In experiments on PrAs (Fm-3m), the formation enthalpy is -73.4 kcal/mol (NaCl structure). Within r²SCAN+D3, NaCl-type praseodymium arsenide is found to have a formation energy of -1.78 eV/atom.
Experiment gives VAl3 (I4/mmm) a formation enthalpy of -111 kJ/mol, or -0.288 eV per atom (at 298 K, by calorimetry). Within HSEsol, D022 vanadium trialuminide is found to have a formation energy of -0.36 eV/atom.